{"compound": "HgCd2S2Te", "space_group": "P3m1", "method": "PBEsol", "volume per atom [Å^3/atom]": 27.8}
{"compound": "GeS2", "space_group": "Pna21", "method": "PET-MAD-S 1.6 (machine-learned potential)", "volume per atom [Å^3/atom]": 24.0, "measured": "GeS2 (I-42d): volume = 22.88 Å³/atom (diffraction)"}
{"compound": "V3Mo", "space_group": "Fm-3m", "method": "PET-OMAD-S (machine-learned potential)", "volume per atom [Å^3/atom]": 13.5}
{"compound": "Ni₂Co₂ScMg", "space_group": "Imm2", "method": "r2SCAN+rVV10", "volume per atom [Å^3/atom]": 13.2}
{"compound": "Au2Cu3In", "space_group": "P-62m", "method": "PBEsol", "volume per atom [Å^3/atom]": 15.0}
{"compound": "WMgS₄", "space_group": "P2/c", "system": "(100)-plane biaxial strain: -4.5%", "method": "BLYP", "volume per atom [Å^3/atom]": 21.0}
{"compound": "AlY₄Mg₃", "space_group": "P4/mmm", "method": "PBEsol", "volume per atom [Å^3/atom]": 25.5}
{"compound": "ZrCdSeO₆", "space_group": "P312", "method": "LAK", "volume per atom [Å^3/atom]": 12.7}